Simulation summary

Within PBE+D3(BJ), Ba3ZnP2S [P4/mmm] (at 0.5 GPa) is found to have a lowest Γ-point phonon frequency excluding acoustic modes (imaginary reported as negative) of 25.42 1/cm.
tetragonal zirconium silicon sulfide (ZrSiS) [P4/nmm, tetragonal] was studied in PBEsol, where its lowest Γ-point phonon frequency excluding acoustic modes (imaginary reported as negative) equals 133.8 1/cm.
B2 MgSc [Pm-3m] (+2% uniaxial strain along [110], other dimensions held) was studied in PBEsol, where its lowest Γ-point phonon frequency excluding acoustic modes (imaginary reported as negative) equals 249.9 1/cm.
Within revPBE, tetragonal TlAuTe2 [I-4m2, tetragonal] ((001)-plane biaxial strain: -0.75%) is found to have a Fermi velocity averaged over the Fermi surface of 6.564 10⁵ m/s.
monoclinic ordered Cd0.25Zn0.75Se0.5Te0.5 [Pm, monoclinic] ((001)-plane biaxial strain: -2.4%) was studied in HSE06@PBE, where its theoretical min. direct gap equals 1.376 eV.
cubic Ru2TaTi [Fm-3m, cubic] was studied in MACE-MPA-0 (machine-learned potential) (remark: without LO-TO splitting), where its highest phonon wavenumber at q = 0 (without LO–TO splitting) equals 228 1/cm.
cubic lead zirconium oxide was studied in PBEsol, where its average volume per atom equals 14 Å^3/atom. When PbZrO3 (Pbam) is measured, the volume is 14.25 Å³/atom (300 K, diffraction).
NaInO2 [R-3m] was studied in LDA+U, where its average volume per atom equals 15 Å^3/atom.
Within PBE, orthorhombic IrTaSi2 [Pmn21, orthorhombic] ((001)-plane biaxial strain: +3%) is found to have a unit cell dimension a of 4.250 angstrom, a cell length b of 5.770 angstrom, a length of lattice vector c of 4.898 angstrom, a density ρ of 11.87 g/cm³, a mean NN distance of 2.493 angstrom and a d_min(Si–first shell) of 2.439 angstrom.
orthorhombic silicon diselenide [Ibam, orthorhombic] ((100)-plane biaxial strain: +1.5%) was studied in r²SCAN+D3(BJ), where its ε_zz (z normal to the (100) plane) equals -1.059 %.
27R-silicon carbide [R3m, rhombohedral] ((0001)-plane biaxial strain: +3%) was studied in r2SCAN, where its m_e* equals 0.38 m0. Experiment gives unstrained SiC (α, wurtzite, P63mc) an electron mass of 0.6 m_e.
corundum-type gallia was studied in PBEsol, where its static k value equals 15. When Ga2O3 (alpha, corundum, R-3c) is measured, the static permittivity is 18.01 (film, along c, 300 K, infrared ellipsometry with LST relation).
A two-dimensional crystal of molybdenum diselenide (MoSe2) was studied in PET-OMat-S (machine-learned potential), where its formation energy per atom equals -0.7 eV per atom.
cubic RbPbBr3 [Pm-3m] was studied in PBE, where its theoretical min. direct gap equals 1.769 eV.
trigonal Ba2SrF6 [P-3m1, trigonal] was studied in r2SCAN, where its lowest Γ-point phonon frequency excluding acoustic modes (imaginary reported as negative) equals 59.86 1/cm.
Within GFN1-xTB (tight binding), W3MoS8 [P-6m2] is found to have an average volume per atom of 17 Å^3/atom.
orthorhombic ordered Hf0.5Ti0.5O2 [Pmmm, orthorhombic] was studied in PBE, where its orientationally averaged effective hole mass (harmonic average) equals 2.349 m0.
Ga3InAs3Sb [Cm] was studied in r2SCAN, where its orientationally averaged effective hole mass (harmonic average) equals 0.064 m0.
trigonal ordered MgS0.5Se0.375Te0.125 [P3m1, trigonal] was studied in PBE, where its m_e* equals 0.23 m0.
monoclinic MoNb3Si8 [P2/m, monoclinic] was studied in PBE, where its density ρ equals 5.712 g/cm³, its mean NN distance equals 2.665 angstrom, its unit cell dimension a equals 4.688 angstrom, its cell length b equals 4.623 angstrom, its length of lattice vector c equals 8.042 angstrom and its conventional unit-cell parameter β equals 90.87 degrees.
rhombohedral TiSiC2 [R3m, rhombohedral] (ε_[0001] = -1%, uniaxial) was studied in TASK, where its theoretical min. direct gap equals 2.011 eV.
orthorhombic Sn2MoTaS8 [Pmm2, orthorhombic] ((010)-plane biaxial strain: +1%) was studied in rev-vdW-DF2 (remark: doubtful: it relaxed to a cell whose proportions differ from the given one's by over 8%), where its DOS near E_F (about ±0.4 eV) equals 0.457 states/eV per atom, its E_strain equals 0.997 meV/atom and its average in-plane normal stress (+ tensile, − compressive) equals 0.849 GPa.
monoclinic GaCuSSe [Cc, monoclinic] ((100)-plane biaxial strain: -2.4%) was studied in PET-MAD-S 1.6 (machine-learned potential), where its E_strain equals 10.50 meV/atom and its average in-plane normal stress (+ tensile, − compressive) equals -3.554 GPa.
Within EAM (force field), hcp Re [P63/mmc] (at 2.5 GPa) is found to have an average volume per atom of 15 Å^3/atom. In experiments on Re (P63/mmc) at ambient pressure, the volume is 14.71 Å³/atom (diffraction).
Within PBEsol, a two-dimensional crystal of ordered Sn0.5Si0.5SSe (biaxial strain ε_∥ = +3%) (remark: doubtful) is found to have an E_vac − E_CBM of 6.1 eV.
Within MACE-MPA-0 (machine-learned potential), hexagonal CuNiCo2 [P-6m2, hexagonal] is found to have an average volume per atom of 11 Å^3/atom.
rhombohedral yttrium orthoaluminate (YAlO3) [R32, rhombohedral] (same cell size and shape as ScAlO3) was studied in PBE, where its mean NN distance equals 1.940 angstrom and its mean distance d_avg of the 6 nearest atoms from the Y site equals 2.192 angstrom.
Within PBE, tetragonal PbSnSr2O6 [P4/mmm, tetragonal] (at 6 GPa) is found to have a unit cell dimension a of 4.134 angstrom, a length of lattice vector c of 8.279 angstrom, a density ρ of 7.007 g/cm³, a mean NN distance of 2.211 angstrom, a d_min(Sr–first shell) of 2.880 angstrom and a maximum first-shell bond length around strontium of 2.971 angstrom.
orthorhombic Ti2AlLiO6 [Pmm2, orthorhombic] was studied in PBE (remark: doubtful: the cells may differ in a second way, such as a distortion that only some of them made, so their differences needn't come from the stated change), where its m_e* equals 2.05 m0.
monoclinic Cd6S5Se [Cm, monoclinic] ((001)-plane biaxial strain: +3%) was studied in PBEsol, where its unit cell dimension a equals 15.80 angstrom, its cell length b equals 4.284 angstrom, its length of lattice vector c equals 9.536 angstrom, its density ρ equals 4.889 g/cm³, its mean NN distance equals 2.549 angstrom and its d_min(Se–first shell) equals 2.629 angstrom.
BaEu2Zr2S7 [I4/mmm] was studied in PBE+U, where its formation energy per atom equals -2.1 eV per atom.
Within PBE, tetragonal BiCuOTe [P4/nmm, tetragonal] ((001)-plane biaxial strain: +1%) is found to have an ε_zz (z normal to the (001) plane) of -1.085 %.